Computed values

| compound | symmetry | experiment | functional | heat of formation [eV per atom] |
|---|---|---|---|---|
| tetragonal V2W3Bi | I4/mmm | - | DFT (r2SCAN) | 0.0 |
| CuTi2N3 | R-3m | - | DFT (r2SCAN) | -1.3 |
| Ru4TeSe7 | P21 | - | r2SCAN+rVV10 | -0.5 |
| tetragonal Nb5Si2S4 | I4/mcm | - | DFT (r2SCAN) | -0.8 |
| YInN2 | P3m1 | - | DFT (r2SCAN) | -0.9 |
| hexagonal Na2Se2 | P6_3/mmc | formation enthalpy = -193.9 kJ/mol for NaSe, or -1.005 eV/atom (reaction calorimetry in liquid ammonia) | r2SCAN+rVV10 | -1.0 |
| triclinic Ca18Mg5PtO24 | P-1 | - | PBE0 | -2.8 |
| trigonal InGaTeO6 | P321 | - | HSEsol | -1.5 |
| tetragonal TbIr2Si2 | P4/nmm | - | DFT (r2SCAN) | -1.2 |
| cubic Pr2Ti2O7 | Fd-3m | - | DFT (r2SCAN) | -3.5 |
| tetragonal FeCr3N4 | P4/mmm | - | DFT (r2SCAN) | -0.6 |
| orthorhombic MgAl2Te4 | Aem2 | - | r2SCAN+rVV10 | -0.7 |
| BaCaCdGa2GeO8 | Pc | - | DFT (r2SCAN) | -2.3 |
| rhombohedral CdZnSn2O6 | R-3 | - | DFT (r2SCAN) | -1.7 |
| trigonal NaSr4Ni6Zn2Si | P-3m1 | - | r2SCAN+rVV10 | -0.2 |
| KCu3Ni3Sc(P2O7)4 | P1 | - | r2SCAN+U | -2.2 |
| rhombohedral Y9Bi2RuSe6 | R-3 | - | r2SCAN+rVV10 | -1.6 |
| Nb3V7O20 | Cm | - | DFT (r2SCAN) | -2.7 |
| monoclinic ZrO | C2/m | - | DFT (r2SCAN) | -2.7 |
| rhombohedral VW6O12 | R-3 | - | DFT (r2SCAN) | -2.0 |
| NpB6O12 | C2/c | - | r2SCAN+rVV10 | -2.6 |
| tetragonal RbBa4Nb11O22 | P4/mmm | - | DFT (r2SCAN) | -2.8 |
| hcp Ag | P63/mmc | - | DFT (r2SCAN) | 0.0 |
| orthorhombic MgIr5PtZnGa4 | Imm2 | - | DFT (r2SCAN) | -0.5 |
| La3Sc5O12 | Pm | - | hybrid DFT (HSE06) | -3.6 |
| Sc2Ga4O9 | C2/m | - | hybrid DFT (HSE06) | -2.5 |
| monoclinic Sr3CuNb2O9 | C2/m | - | r2SCAN+U+rVV10 | -3.0 |
| tetragonal Ag2CdGeSe4 | I-4 | - | r2SCAN+rVV10 | -0.3 |
| tetragonal BaPtGaO | P4/nmm | - | DFT (r2SCAN) | -1.7 |
| monoclinic Sr3Y8AgF32 | Cm | - | r2SCAN0 | -4.3 |
| monoclinic Li2MgSiTe2Se2 | Pc | - | r2SCAN+rVV10 | -0.9 |
| Mg2Ni3Pt | R-3m | - | DFT (r2SCAN) | -0.4 |